DFT results

MS-B86bl predicts that Al4As3Sb (space group No. 115) has a theoretical bandgap of 1.31 eV. vdW-DF-cx gives intermetallic Co4Ti3Al (space group No. 229) (cell parameters taken from Co4Ti3Fe) a theoretical bandgap of 0.00 eV. Measurements on CuNb3O8 (P21/c) find a band gap of 1.27 eV (powder, optical absorption edge). HSE06 gives CuNb3O8 (copper niobium oxide) (space group No. 15) a theoretical bandgap of 1.83 eV. HSE06 gives Sr2SH2 (space group No. 139) a theoretical bandgap of 3.62 eV. mBEEF gives ScHfZr2N (scandium hafnium zirconium nitride) (space group No. 123) a theoretical bandgap of 0.00 eV. As measured, unstrained BaAg2SnS4 (orthorhombic, I222) has a band gap of 1.77 eV (single crystal). HSE06 predicts that BaAg2SnS4 (barium silver tin sulfide) (space group No. 23) (-3.6% [010] uniaxial strain, lateral dimensions fixed) has a theoretical bandgap of 1.35 eV. HSE06 predicts that intermetallic TiAu2 (space group No. 139) (-2.4% (100) biaxial strain) has a theoretical bandgap of 0.00 eV. HSE06 gives intermetallic MgIrPtZn (space group No. 216) a theoretical bandgap of 0.00 eV. r2SCAN predicts that ZnCu2GeTe3S (space group No. 8) (+2.4% axial strain in the [010] direction) has a theoretical bandgap of 0.00 eV. PBEsol+DMFT predicts that TaNi5 (space group Cmmm) has a theoretical bandgap of 0.00 eV. When AlSb (phase not stated) is measured, the band gap is 1.65 eV (77 K, indirect). DD-r²SCANH gives wurtzite AlSb a theoretical bandgap of 1.74 eV. evGW0@r²SCAN gives HfBa4Ge3O12 (space group No. 123) a theoretical bandgap of 3.75 eV. HSE12s predicts that SnPt4S3Se7 (space group P3m1) has a theoretical bandgap of 0.54 eV. HSE06 predicts that HfZrNiS4 (hafnium zirconium nickel sulfide) (space group No. 8) (-1% (001) biaxial strain) has a theoretical bandgap of 0.82 eV. r²SCAN+D3(BJ) predicts that Ti2V3C4 (titanium vanadium carbide) (space group No. 12) (pressurized to 4 GPa) has a theoretical bandgap of 0.00 eV. HSE12 gives CdHg3S4 (cadmium mercury sulfide) (space group No. 160) (pressurized to 0.5 GPa) a theoretical bandgap of 1.02 eV. HSE06 predicts that In4AlN5 (space group I-4m2) has a theoretical bandgap of 1.05 eV. rev-vdW-DF2 gives K2ThBr6 (potassium thorium bromide) (space group No. 162) a theoretical bandgap of 4.00 eV. HSE06 predicts that MgCN2 (space group No. 194) has a theoretical bandgap of 4.97 eV. LDA gives Cs2RbMg3H9 (space group R-3m) a theoretical bandgap of 2.68 eV. HSE12s predicts that YV2Ge2 (space group I4/mmm) has a theoretical bandgap of 0.00 eV. N12-SX predicts that Cd2PAt (space group I-42d) has a theoretical bandgap of 1.59 eV. HSE06 gives Cu2ZnY2Se5 (space group Cm) a theoretical bandgap of 2.09 eV. GW (G0W0@r²SCAN) predicts that Zn7HgS6Te2 (space group No. 156) (+2% (0001) biaxial strain) has a theoretical bandgap of 1.28 eV.